DFT results

formula & space group & expt. & functional & P-wave velocity [km s⁻¹] & shear-wave speed [km s⁻¹] & Debye temperature (Θ$_{D}$) [K] \\
\hline
Rh$_{3}$Ti & No. 221 & Debye temperature 526 K (calorimetric) & MS2 & 6.56 & 3.75 & 513 \\
LiYF4 & I41/a & - & DFT-r2SCAN & 5.84 & 2.93 & 425 \\
LiNbO3-type LiO$_{3}$Ta & - & longitudinal speed of sound 6.16 km/s, transverse speed of sound 3.6 km/s, Debye temperature 527.6 K (trigonal, 298 K, from elastic constants, Hill average of measured adiabatic single-crystal elastic constants) & PBE+D3 & 5.78 & 3.44 & 516 \\
antifluorite GeMg$_{2}$ & - & Debye temperature 363 K (300 K) & SCAN & 6.27 & 3.99 & 471 \\
tetragonal P$_{2}$Zn$_{3}$ & - & longitudinal speed of sound 5181 m/s (polycrystal, ultrasonic), transverse speed of sound 2501 m/s (polycrystal, ultrasonic), Debye temperature 284 K (300 K) & DFT-PBE & 4.90 & 2.72 & 338 \\
vulcanite CuTe & - & - & OFR2 & 2.31 & 1.32 & 145 \\
LaTe$_{3}$ & No. 63 & Debye temperature 180.4 K (single crystal, calorimetric, relaxation calorimetry) & r2SCAN+D4 & 3.22 & 1.82 & 179 \\
MgNi3C & Pm-3m & Debye temperature 280 K (polycrystal, calorimetric, relaxation calorimetry) & DFT-PBEsol & 6.48 & 3.05 & 450 \\
theta-Al$_{13}$Fe$_{4}$ & - & - & DFT-PBEsol & 7.72 & 4.49 & 614 \\
C15 V$_{2}$Zr & No. 227 & Debye temperature 219 K (Laves phase, calorimetric) & DFT-r2SCAN & 5.08 & 2.41 & 310 \\
Yb & No. 225 & Yb (fcc, Fm-3m): longitudinal speed of sound 1820 m/s; Yb (phase not stated): Debye temperature 120 K (low temperature limit) & PBE+D3 & 2.10 & 1.20 & 110 \\
zinc blende InSb & - & longitudinal speed of sound 3.59 km/s (293 K), transverse speed of sound 1.91 km/s (293 K), Debye temperature 208 K (from elastic constants) & MS2 & 3.51 & 1.92 & 193 \\
rock-salt VO & Fm-3m & Debye temperature 614 K & SCAN & 7.51 & 4.11 & 609 \\
Nd$_{2}$O$_{7}$Zr$_{2}$ & No. 227 & Debye temperature 514 K (pyrochlore, powder, calorimetric, heat capacity) & DFT (LDA) & 6.92 & 3.83 & 535 \\
rock salt FNa & - & longitudinal speed of sound 5.66 km/s (cubic, single crystal, 298 K), transverse speed of sound 3.33 km/s (cubic, single crystal, 298 K), Debye temperature 492 K (cubic, single crystal) & AM05 & 5.54 & 3.32 & 466 \\
GaTe$_{2}$Tl & No. 140 & Debye temperature 155 K (TlSe type) & SCAN & 2.53 & 1.42 & 147 \\